Calculated properties

| Compound | Symmetry | System | Theory | Remark | Volume [Å³/atom] | experiment |
|---|---|---|---|---|---|---|
| Br$_6$Cs$_2$KV | Fm-3m, #225 | FM | r²SCAN | - | 36.1 | - |
| Cd2Si2PAs3 | C2 | P1 order with 67% unlike pairs | GGA-PBEsol | - | 23.0 | - |
| Ba3V2O8 | R-3m | - | HSE | - | 15.9 | volume = 15.70 Å³/atom (diffraction) |
| Au$_2$CuIn$_4$ | R-3m, #166 | - | r²SCAN+rVV10 | - | 21.5 | - |
| epsilon-iron monosilicide | - | - | GGA-PBEsol | - | 10.8 | - |
| Br$_6$K$_3$Sb | Fm-3m, #225 | - | GGA-PBEsol | - | 39.0 | - |
| Al$_5$Rh$_2$Ta | I4/mmm, #139 | - | HSE | - | 14.6 | - |
| LaSiZn | P-6m2, #187 | - | GGA-PBEsol | - | 21.8 | - |
| B$_4$Mn$_3$ | Immm, #71 | pressurized to 16 GPa | SevenNet-l3i5 (machine-learned potential) | - | 7.5 | B4Mn3 (Immm) at ambient pressure: volume = 8.24 Å³/atom (diffraction) |
| tetrafluoromethane phase II | - | pressurized to 2 GPa | rVV10 | doubtful: two programs disagree under rVV10 | 10.8 | CF4 (C2/c) at ambient pressure: volume = 13.32 Å³/atom (diffraction) |
| CuGaSTe | Cc | - | AM05 | - | 22.3 | - |
| Ca$_3$HfO$_7$Sn | I4mm, #107 | - | GGA-PBEsol | - | 13.6 | - |
| PdS$_6$Ta$_2$ | C2/m, #12 | (001) biaxial strain, ε = +0.75% | r²SCAN+D3(BJ) | - | 19.6 | unstrained PdS6Ta2 (C2/m): volume = 19.25 Å³/atom (diffraction) |
| SrAu2Ga2 | P4/nmm | at 4 GPa | HSEsol+SOC | - | 19.8 | - |
| YSc2Al2N5 | C2/m | - | r²SCAN | - | 10.9 | - |
| C$_2$Sc$_3$ | R-3m, #166 | pressurized to 5 GPa | GGA-PBEsol | - | 15.2 | - |